* tungsten hemiboride (space group No. 140), biaxially strained by -2% in the (001) plane: BLYP density of states within about 0.4 eV of the Fermi energy 0.555 states/eV per atom
* HfTiO4 (space group P2/c): SevenNet-0 (machine-learned potential) volume per atom 13.0 Å3/atom
* N$_{8}$Si$_{3}$Sn$_{3}$ (space group No. 174): HSE06 hybrid DFT calculated widest DOS gap near the Fermi level E$_{F}$ 2.808 eV, calculated gap between the highest occupied and lowest unoccupied levels 2.808 eV
* Cl$_{6}$GaTi (space group No. 146): rVV10 maximum site-projected spin moment 0.628 Bohr magnetons
* (010)-oriented Ta$_{2}$W surface (space group No. 69), film 6.9 angstroms in thickness: GGA-PBEsol density of states within about 0.2 eV of the Fermi energy 1.060 states/eV per atom
* Ga5AlAs6 (space group P3m1), Ti substituting for Ga (site 1 of 5), 1 in 15: SevenNet-0 (machine-learned potential) substitution energy E$_{sub}$ -0.18 eV
* germanium monohydride (space group No. 164), nanosheet, number of layers: 2: rev-vdW-DF2 calculated band gap E$_{g}$ 0.90 eV
* (001)-oriented fcc cobalt metal surface, film 8.7 angstroms in thickness: GGA-PBEsol total magnetic moment per atom 1.75 μB per atom
* Cr2AsSb (space group Pmn21): GGA-PBEsol cell length a 3.640 Å, b-axis length 5.816 Å, cell parameter along the c axis 6.398 Å, calculated density 7.372 g/cm^3, mean nearest-neighbour (NN) spacing 2.516 Å, separation of the closest pair of atoms 2.465 Å
* (11$\bar{2}$0)-oriented Ca$_{2}$S$_{3}$SeZn$_{2}$ surface (space group No. 156), film 8.3 angstroms in thickness: r2SCAN meta-GGA ionization energy 5.40 eV
* Cd$_{4}$MgS$_{4}$Te (space group No. 119): HSE06 hybrid DFT calculated E$_{g}$ (direct) 1.569 eV
* defect chalcopyrite cadmium aluminum selenide, neutral native Cd interstitial (Cd$_{i}$), supercell of 35 atoms: GGA-PBEsol calculated widest DOS gap near the Fermi level E$_{F}$ 1.892 eV, calculated gap between the highest occupied and lowest unoccupied levels 0.000 eV [experimental value: undoped CdAl2Se4 (I-4): band gap = 3.08 eV (13 K, optical energy gap)]